First-principles data

Calculations on RuCu [P4/mmm] with r2SCAN meta-GGA yield a lowest optical phonon frequency at Γ (imaginary shown as negative) of 155.0 1/cm.
With Tersoff (force field), we obtain for ZnO [F-43m] (+3.6% shear strain between [001] and [110]) a lowest optical phonon frequency at Γ (imaginary shown as negative) of 648.7 1/cm.
With PET-OMAD-S+D3(BJ) (machine-learned potential), we obtain for HfI4 [P2/c] a lowest optical phonon frequency at Γ (imaginary shown as negative) of 31.24 1/cm.
Calculations on Mo6AgPt [Pm-3] with PET-OMAD-S (machine-learned potential) yield a lowest optical phonon frequency at Γ (imaginary shown as negative) of 88.27 1/cm.
Calculations on GaBNP [P3m1] with WC yield a lowest optical phonon frequency at Γ (imaginary shown as negative) of 153.1 1/cm.
Calculations on Ba2OTe [P3m1] with SevenNet-0 (machine-learned potential) yield a lowest optical phonon frequency at Γ (imaginary shown as negative) of 30.87 1/cm.
Calculations on In2GaAlSe6 [R3] with SevenNet-0 (machine-learned potential) yield a lowest optical phonon frequency at Γ (imaginary shown as negative) of 33.80 1/cm.
Calculations on Ca6CP2Te [P4/mmm] with MACE-MPA-0 (machine-learned potential) yield a lowest optical phonon frequency at Γ (imaginary shown as negative) of -188.4 1/cm.
With SevenNet-0 (machine-learned potential), we obtain for Sn4CdSTe4 [R3m] a lowest optical phonon frequency at Γ (imaginary shown as negative) of -75.03 1/cm.
Calculations on silicon [C2/m] (+0.8% isotropic strain within the (001) plane) with GGA-PBEsol yield a lowest optical phonon frequency at Γ (imaginary shown as negative) of 76.18 1/cm.
Calculations on InGaS2 [P-6m2] (with the lattice vectors of InGaSe2) with PBE+D3 yield a lowest optical phonon frequency at Γ (imaginary shown as negative) of -54.05 1/cm.
Calculations on CuAlCr2S6 [R3] with MACE-MPA-0 (machine-learned potential) yield a lowest optical phonon frequency at Γ (imaginary shown as negative) of 62.75 1/cm.
Calculations on SnGe2Si3N8 [C2/m] with PET-OMat-S (machine-learned potential) yield a lowest optical phonon frequency at Γ (imaginary shown as negative) of 120.4 1/cm.
Calculations on Pt2Mo-type VNi2 [Immm] (-1% [100] uniaxial strain) with r2SCAN meta-GGA yield a lowest optical phonon frequency at Γ (imaginary shown as negative) of 187.3 1/cm.
With GGA-PBEsol, we obtain for half-Heusler NiTiSb a lowest optical phonon frequency at Γ (imaginary shown as negative) of 214.6 1/cm.
Experimentally, PbZr0.5Ti0.5O3 (alloy, P4mm) has a refractive index of 2.54 (film, ellipsometry at 633 nm). Experimentally, PbZr0.5Ti0.5O3 (perovskite, P4mm) has an electronic permittivity of 5.64 (film, spectroscopic ellipsometry). With GGA-PBEsol, we obtain for Pb2ZrTiO6 [P4mm] (-3% biaxial strain in the (100) plane) a lowest optical phonon frequency at Γ (imaginary shown as negative) of -31.38 1/cm, a mean high-frequency relative permittivity of 6.820 and an isotropically averaged refractive index n(λ → ∞) of 2.611.
Calculations on In2GaAlO6 [Cm] with MACE-MPA-0 (machine-learned potential) yield a lowest optical phonon frequency at Γ (imaginary shown as negative) of 63.46 1/cm.
With PET-MAD-S 1.6 (machine-learned potential), we obtain for LuYOsCu [F-43m] a lowest optical phonon frequency at Γ (imaginary shown as negative) of 100.8 1/cm.
Calculations on lanthanum lutetium oxide [P3m1] with MACE-MPA-0 (machine-learned potential) yield a lowest optical phonon frequency at Γ (imaginary shown as negative) of 81.35 1/cm.
Calculations on NaCsTe [P4/nmm] with GGA-PBE (remark: doubtful) yield a lowest optical phonon frequency at Γ (imaginary shown as negative) of -71.38 1/cm.
Calculations on TaNb3P4 [Cmmm] with PET-MAD-S 1.6 (machine-learned potential) (remark: doubtful: it relaxed to a cell whose proportions differ from the given one's by over 8%) yield a lowest optical phonon frequency at Γ (imaginary shown as negative) of -198.8 1/cm.
With PET-OMat-S (machine-learned potential), we obtain for NbW4 [C2/m] a lowest optical phonon frequency at Γ (imaginary shown as negative) of 127.6 1/cm.
With PET-MAD-S 1.6 (machine-learned potential), we obtain for YScGa2N4 [R-3m] a lowest optical phonon frequency at Γ (imaginary shown as negative) of -119.0 1/cm.
With PET-MAD-S 1.6+D3(BJ) (machine-learned potential), we obtain for InGaSe2 [R3m] (+2% isotropic strain within the (0001) plane) a lowest optical phonon frequency at Γ (imaginary shown as negative) of 45.56 1/cm.